Crystal & Space group & Case & Theory & Cell volume per atom [Å3/atom] & experiment \\
\hline
Ni-Ti compound NiTi$_{2}$ & Fm$\bar{3}$m & - & DFT-PBE & 16.7 & NiTi2 (Fd-3m): volume 15.11 Å³/atom (diffraction) \\
Mg$_{3}$ZnSeTe$_{3}$ & R3m & - & AM05 & 30.6 & - \\
barium cadmium osmium oxide (Ba$_{2}$CdOsO$_{6}$) & Fm$\bar{3}$m & - & DFT-PBE & 14.9 & - \\
Au-Co-Sn compound AuCoSn$_{2}$ & Pmma & - & PET-OMat-S (machine-learned potential) & 20.2 & - \\
CdHgSe2 & P3m1 & - & PET-MAD-S 1.6 (machine-learned potential) & 29.3 & - \\
Mn2Fe3Ni7 & Fmmm & +0.5% biaxial strain in the (001) plane & MEAM (force field) & 11.5 & - \\
tetragonal BaTiO3 & P4mm & -1.2% biaxial strain in the (001) plane & DFT-PBE & 13.5 & unstrained BaTiO3 (P4mm): volume 12.81 Å³/atom (298 K, diffraction) \\
MnP-type nickel germanide & - & +1% isotropic strain within the (001) plane & DFT-PBEsol & 13.2 & unstrained NiGe (Pnma): volume 13.40 Å³/atom (diffraction) \\
ScBiO3 & R3c & - & DFT-PBEsol & 13.5 & ScBiO3 (C2): volume 13.73 Å³/atom (diffraction) \\
barium calcium hafnium oxide (BaCaHf$_{2}$O$_{6}$) & P4/mmm & - & MACE-MPA-0 (machine-learned potential) & 14.3 & - \\
In$_{7}$NP$_{3}$As$_{3}$ & Imm2 & - & DFT-PBEsol & 24.8 & - \\
GeTiO$_{3}$ & P4mm & - & MACE-MPA-0 (machine-learned potential) & 13.5 & - \\